{"formula": "ZnAlPSe", "sg": "Pmm2", "xc": "r2SCAN meta-GGA", "computed band gap [eV]": 1.7}
{"formula": "monoclinic BiLi₅O₅", "sg": "C2/m, No. 12", "xc": "HSE06 hybrid DFT", "computed band gap [eV]": 3.0}
{"formula": "layered LiCoO2", "sg": "R-3m", "xc": "HSE06 hybrid DFT", "computed band gap [eV]": 4.2}
{"formula": "tetragonal Cd₄Te₂SeS", "sg": "I-42m, No. 121", "xc": "G0W0 with spin-orbit coupling", "computed band gap [eV]": 1.4}
{"formula": "trigonal LiGeSbTe₃", "sg": "P3m1, No. 156", "xc": "HSE06 hybrid DFT", "computed band gap [eV]": 1.1}
{"formula": "chalcopyrite AgAlSe2", "sg": "I-42d", "measured": "band gap 2.55 eV", "xc": "TASK", "computed band gap [eV]": 2.9}
{"formula": "rhombohedral La₂OSeF₂", "sg": "R-3m, No. 166", "xc": "G0W0 with spin-orbit coupling", "computed band gap [eV]": 4.4}
{"formula": "monoclinic Sb₂Se₃", "sg": "P2₁/c, No. 14", "measured": "Sb2Se3 (phase not stated): band gap 1.2 eV (direct, approximate)", "xc": "HSE06 hybrid DFT", "computed band gap [eV]": 1.5}
{"formula": "orthorhombic Ca₃Li₄P₄", "sg": "Immm, No. 71", "xc": "HSE06 hybrid DFT", "computed band gap [eV]": 0.6}
{"formula": "rhombohedral InGeTe", "sg": "R-3m, No. 166", "xc": "HSE06 hybrid DFT", "computed band gap [eV]": 0.0}
{"formula": "monoclinic NaAs", "sg": "P2₁/c, No. 14", "xc": "evGW0", "computed band gap [eV]": 1.6}
{"formula": "hexagonal BaNaP", "sg": "P-62m, No. 189", "xc": "HSE06 hybrid DFT", "computed band gap [eV]": 1.6}